compound, space group, case, method, remark, ionisation energy [eV], experimental value
Bi3 Sb1 Te6, "Cm, #8", "2D sheet, 1 layer", PBE+D3(BJ), -, 5.2, -
Ga1 S1, "R3m, #160", "2D sheet, 2 layers", PBE0@PBE, -, 6.8, Ga1 S1 (P63/mmc): ionisation energy = 6.5 eV (ultraviolet photoemission in ultrahigh vacuum)
4H-SnS2, "P63mc, #186", "2D sheet, 2 layers", PBE+D3(BJ), -, 6.7, "SnS2 (P-3m1): ionisation energy = 6.44 eV (single crystal, 300 K, slight surface contamination, possible band bending, XPS)"
anatase-type ZrO2 (001) surface, -, 10.8 Å film, HSE06@PBE, -, 7.1, -
Cd2 Hg2 S3 Se1 (11-20) surface, "P3m1, #156", 4.3 Å film, DFT-PBE, -, 5.8, -
NbSiC2, P63mc, "(10-10) surface, 5.5 Å film", DFT-PBEsol, -, 5.1, -
Bi1 Sb1 Sn1 Te4, "R3m, #160", "2D sheet, 2 layers", rev-vdW-DF2, doubtful, 5.0, -
Bi1 Sb3 Se2 Te4, "Cm, #8", "2D sheet, 1 layer", r²SCAN+D3(BJ), -, 5.2, -
Cd2 Hg1 Se1 Te2 (010) surface, "Imm2, #44", 4.6 Å film, DFT (LDA), -, 5.5, -
Al2 Ga1 In1 P4 (11-20) surface, "P3m1, #156", 9.8 Å film, HSE06@PBE, -, 5.9, -
ordered Mg0.2Zn0.8S (11-20) surface, "R3m, #160", 5.8 Å film, r²SCAN+rVV10, -, 6.3, -
Ga2 S2 Se1 (010) surface, "Cc, #9", 6.6 Å film, HSE06@PBE, -, 6.5, -
diamond cubic Si (110) surface, "Fd-3m, #227", "9.7 Å film, hydrogen-capped", DFT-PBE, -, 4.7, -
Ga1 N1, -, "(10-10) surface slab, about 14 Å thick, with B for the outermost Ga", HSE06@PBE, -, 6.7, -
S4 Sn1 Zr1, "P2/m, #10", "2D sheet, 2 layers", PBE+D3(BJ), -, 6.6, -
O6 Pb2 V1 Y1 (010) surface, "Amm2, #38", 6.2 Å film, vdW-DF, -, 5.0, -
Ga2SeS, P-3m1, "sheet, 1 layer", HSE06@PBE, doubtful, 6.7, -
As2 Se3, -, 2D sheet, RPBE, -, 4.9, -
S1 Se1 W1, "R3m, #160", "2D sheet, 2 layers", PBE+D3(BJ), doubtful, 5.7, -
CuPt-ordered InAs0.5Sb0.5 (11-20) surface, -, 8.8 Å film, vdW-DF-C09, -, 4.7, -
Bi4 Ge1 Se8 Sn1, -, 2D sheet, DFT (r2SCAN), doubtful, 5.8, -
ordered Mg0.8Zn0.2O (100) surface, "C2/m, #12", 8.6 Å film, DFT-PBEsol, -, 4.4, -
F3 Y1 (10-10) surface, "P-3m1, #164", 10.2 Å film, PBE0@PBE, -, 11.1, -
S1 Sb2 Se1 Te1, "Pm, #6", "2D sheet, 3 layers", PBE+D3, doubtful, 4.5, -
Ba2LaNbO6, C2/m, "(010) surface, 9.2 Å film", DFT-PBE, -, 5.0, -
wurtzite InSb (10-10) surface, "P63mc, #186", 8.0 Å film, DFT-PBE, -, 4.4, InSb (F-43m): ionisation energy = 4.9 eV
Ge1 Se2 (100) surface, "Fdd2, #43", 12.7 Å film, DFT-PBEsol, -, 5.5, -
Pt2SSe2Te, P3m1, "sheet, 1 layer", DFT (LDA), doubtful, 4.7, -
Ga2AlP3, Imm2, "(100) surface, 7.7 Å film", DFT-PBEsol, -, 5.5, -
Pb5SeTe4, R-3m, "(11-20) surface, 4.5 Å film", DFT-PBEsol, -, 4.7, -
As1 B1, "P63/mmc, #194", "2D sheet, 1 layer", HSE03, -, 5.1, -
3R-MoSe2, -, "2D sheet, 2 layers", r²SCAN+rVV10, doubtful, 5.2, -